DFT results

Ca₅B₃O₉F (#8) by PBE0 → enthalpy of formation -3.11 eV per atom
tetragonal barium peroxide (#139) by BLYP → static k value 19.5 [experimental value: static permittivity 10.7 (C11, at 2 MHz)]
Cr₃Si (trichromium silicide) (#223) by revPBE+D3 → enthalpy of formation -0.46 eV per atom [experimental value: formation enthalpy -141.5 kJ/mol, or -0.3666 eV/atom (298 K)]
Pd2Al (Pnma) by r²SCAN-L → enthalpy of formation -0.78 eV per atom
half-Heusler LiCdP (F-43m) by DFT (PBE) → enthalpy of formation -0.48 eV per atom
monoclinic TlGaSe2 (C2/c) by rVV10 (remark: it relaxed far from the starting structure) → enthalpy of formation -0.54 eV per atom
calcite-type nickel(II) carbonate by DFT (PBE) (remark: in its own antiferromagnetic order) → net magnetic moment μ 0.00 Bohr magnetons per atom
Al₂₀V₂La (#227) by revPBE+D3 → cell volume per atom 15.9 Å3/atom [experimental value: volume 16.99 Å³/atom (diffraction)]
VCl₃ (vanadium(III) chloride) (#148) by HSEsol → a 6.055 Å, c-axis lattice parameter 18.899 Å [experimental value: a = 6.012 Å (BiI3 type)]
HgBaSe₂ (#26) by B3LYP → calculated electronic band gap 1.94 eV [experimental value: band gap 1.56 eV (optical diffuse reflectance spectroscopy)]
orpiment (As2S3) (P21/c) by DFT (PBEsol) → sound velocity, longitudinal 3.19 km s⁻¹, transverse sound speed cT 1.95 km s⁻¹, θ_Debye 206 K [experimental value: As2S3 (amorphous): longitudinal speed of sound 2.6 km/s (298 K), transverse speed of sound 1.49 km/s (290 K), Debye temperature 171 K (from elastic constants, sound velocities)]
TbN (Fm-3m) by HSE06 hybrid DFT → c33 344 GPa, c44 130 GPa, c66 130 GPa